Computed values

At the PBEsol level, Rb3TaSeTe3 [R3m] shows a volume of 40 Å³ per atom.
At the LDA level, HfTi4S4Se6 [P3m1, trigonal] (-1.2% [1-100] uniaxial strain) shows a density of states within about 0.4 eV of the Fermi level of 0.370 states/eV per atom.
At the PET-OMAD-S+D3(BJ) (machine-learned potential) level, AlN [Fm-3m] (-1% biaxial strain in the (111) plane) shows an energy relative to the unstrained cell of 3.858 meV/atom and a mean in-plane stress, positive in tension of -7.728 GPa.
At the evGW0@r2SCAN level, 6R-PbI2 shows a theoretical smallest direct gap of 3.330 eV. Experimentally, PbI2 (P-3m1) has a band gap of 2.5 eV (earlier measurements by other methods).
According to WC, HfPtO4 [I41md] has a lowest optical phonon at the zone centre (negative if imaginary) of 56.49 cm⁻¹.
At the PBEsol level, ScPt2Cd [I-4m2, tetragonal] shows a resistivity times mean free path, ρλ (mean over directions) of 15.59 10⁻¹⁶ Ω m², a resistivity times mean free path, ρλ (in the basal plane) of 14.87 10⁻¹⁶ Ω m², a resistivity times mean free path, ρλ (along c) of 17.25 10⁻¹⁶ Ω m², a Poisson's ratio (Hill average) of 0.344, a longitudinal speed of sound in a polycrystal of 4.199 km/s and a transverse speed of sound in a polycrystal of 2.047 km/s.
At the PBEsol level, Mn2YBiO6 [R3] shows a net moment of 0.8 μB per atom.
At the r2SCAN level, ordered In0.5Ga0.5Se [P2_1/m, monoclinic] shows a density of 4.547 g/cm³, a mean distance to the nearest neighbour of 2.498 Å, a lattice constant a of 7.007 Å, a lattice constant b of 3.864 Å, a lattice constant c of 9.649 Å and a β of the conventional cell of 106.8 °.
At the HSE06 level, SrAg2S2 [I4_1/amd, tetragonal] shows an energy of formation of -1.0 eV per atom.
According to HSE06, La2YTl3S3TeSe2 [P1] has a volume of 31 Å³ per atom.
According to r2SCAN, ZrTaMo2 [Fm-3m, cubic] has a volume of 18 Å³ per atom.
According to rVV10, Bi4Se4ICl3 [Cm, monoclinic] has a mean electron mass of 0.33 electron masses.